First-principles data

Formula  Symmetry  Method  Result  measured
Nb2NaCS2  #164  DFT-r2SCAN  heat of formation -1.15 eV/atom  -
AgSiAs  #160  DFT-r2SCAN  heat of formation 0.06 eV/atom  -
Zr2LiN2Br2  #166  DFT-r2SCAN  transparency bandwidth above the lowest plasmon energy 0.06 eV; width of the energy window where the principal components of Re ε differ in sign 0.39 eV; metric chroma (C*) 2; lightness L* 39; a* (CIE 1976 L*a*b*) 0.00; b* color value (+ yellow, − blue) -2  -
Ag2Ca  #227  DFT-r2SCAN  V/N 22.1 Å³/atom  Ag2Ca (Imma): volume 23.05 Å³/atom (diffraction)
GaSe  #12  DD-RSH-CAM with spin-orbit coupling  calculated energy by which the lowest direct gap exceeds the band gap with the DD-RSH-CAM functional 0.79 eV  -
HgCaO2  #166  DFT-r2SCAN  calculated density 6.56 g/cm³; decomposition energy ΔE_d (compound minus competing phases) -110 meV per atom; cohesive energy 3.98 eV/atom  -
IrMg2H3  #123  anisotropic Eliashberg theory in r2SCAN  anisotropic Eliashberg T_c (r2SCAN) 0.0 K  -
Pd2NdAs2  #139  r2SCAN+rVV10  calculated density 8.93 g/cm³; decomposition energy ΔE_d (compound minus competing phases) 34 meV per atom; Fermi-level density of states 0.28 per eV per atom  -
Tl4La3Ge  #140  PBEsol, at 300 K with vibrations  atomic volume at room temperature with phonon contributions (PBEsol) 28.39 Å³/atom  -
delafossite InCuO2  #166  an independent-particle absorption spectrum (r2SCAN, shifted to HSE06's gap)  independent-particle electronic dielectric constant 4.29; IPA birefringence Δn(0) in the static limit 0.157; static refractive index in the independent-particle approximation 2.07; spread of the absorption onset energy E_onset between polarisations 0.31 eV; calculated offset of the absorption edge above E_g 1.39 eV  -
ZnTc2Hf3  #164  isotropic Eliashberg theory in r2SCAN  superconducting critical temperature T_c from the isotropic Eliashberg equations 0.0 K  -
AlZn2  #194  DFT-PBEsol  electron-phonon-coupling-weighted log-average phonon energy 15.4 meV; defect-free London length λ_L 29 nm; coherence length ξ of the defect-free superconductor 4135 nm; electron–phonon coupling constant times mean square phonon energy 175 meV²  -